DFT results

| compound | symmetry | case | theory | remark | calculated direct band gap [eV] | measured |
|---|---|---|---|---|---|---|
| alpha-K2CO3 | P63/mmc | under uniaxial strain of -3% in the [0001] direction | GGA-PBE | - | 3.428 | - |
| antifluorite Na2Se | - | ε_biax = +1% in the (110) plane | DFT-LDA | - | 1.895 | - |
| BaFCl | P4/nmm | keeping the BaFBr lattice | HSE06@PBE | - | 6.904 | - |
| thortveitite-type Mg2As2O7 | - | ε_biax = +1.5% in the (010) plane | PBE0@PBE | - | 5.752 | - |
| LaScO3 | Pnma | on the lattice of LaLuO3 | HSE03 | - | 5.419 | unstrained LaScO3 (Pnma): band gap = 6.0 eV (onset of optical conductivity) |
| In2Al3P3As2 | R3m | ε_biax = +0.8% in the (0001) plane | GGA-PBEsol | - | 1.359 | - |
| ordered Ge0.8Si0.2 | R-3m | - | GGA-PBEsol | - | 0.280 | Ge0.8Si0.2 (hexagonal (lonsdaleite, 2H) random alloy, P63/mmc): band gap = 0.57 eV (nanostructure, 4 K, photoluminescence) |
| LaLuF6 | P2/m | - | HSE | - | 9.189 | - |
| LaScAl2O6 | R3 | - | GW (G0W0 from PBE) | - | 7.097 | - |
| NbS2Cl2 | - | 2D sheet | HSE06@PBE | - | 2.637 | - |
| CuPt-ordered InGaP2 | R3m | -2.4% biaxial strain in the (10-10) plane | HSE06@PBE | - | 1.244 | unstrained Ga0.5In0.5P (CuPt-ordered, R3m): band gap = 1.85 eV (298 K, ordered alloy, smallest gap observed) |
| HCdOCl | P63mc | - | HSE06@PBE | - | 3.837 | - |
| ordered WSe1.5Te0.5 | - | 2D sheet, +2.25% in-plane uniaxial strain perpendicular to the shortest lattice vector, other dimensions fixed | GGA-PBE | - | 1.277 | - |
| GeSi2N4 | P21/m | ε_biax = +1% in the (010) plane | HSE06@PBE | - | 5.131 | - |
| In4AsSb3 | Cm | at 0.5 GPa | LAK | doubtful: the gap is so narrow that the bands may be crossed or inverted | 0.118 | - |
| TlPbI3 | Pm-3m | - | GW (G0W0 from PBE) | - | 2.081 | TlPbI3 (Cmcm): band gap = 2.3 eV |
| monoclinic Li2SO4 | - | under uniaxial strain of -3% in the [010] direction | HSE06@PBE | - | 8.022 | - |
| NaLaZr2O6 | Pmm2 | P = 6 GPa | HSE06@PBE | - | 5.662 | - |
| SiO2 | P3121 | P = 5 GPa | GW (G0W0 from PBE) | - | 9.119 | SiO2 (P42/mnm) at ambient pressure: optical gap = 8.75 eV (single crystal, 290 K, optical absorption threshold) |
| LiF | - | P = 2.5 GPa | PBE0@PBE | - | 12.77 | LiF (Fm-3m) at ambient pressure: band gap = 14.2 eV (single crystal, direct) |
| ordered Hg0.25Zn0.75S | Pm | P = 3 GPa | PBE+D3 | - | 1.435 | - |
| AlI3 | - | sheet, +2% biaxial strain in its plane | HSE | - | 3.507 | - |
| Ca2TiGeN4 | I-4 | -3% biaxial strain in the (001) plane | mBJ | doubtful | 0.276 | - |
| SmSI-type HfNCl | - | ε_biax = +1% in the (0001) plane | r2SCANh | - | 3.533 | unstrained HfNCl (R-3m): smallest direct gap = 4.0 eV (powder, optical spectroscopy) |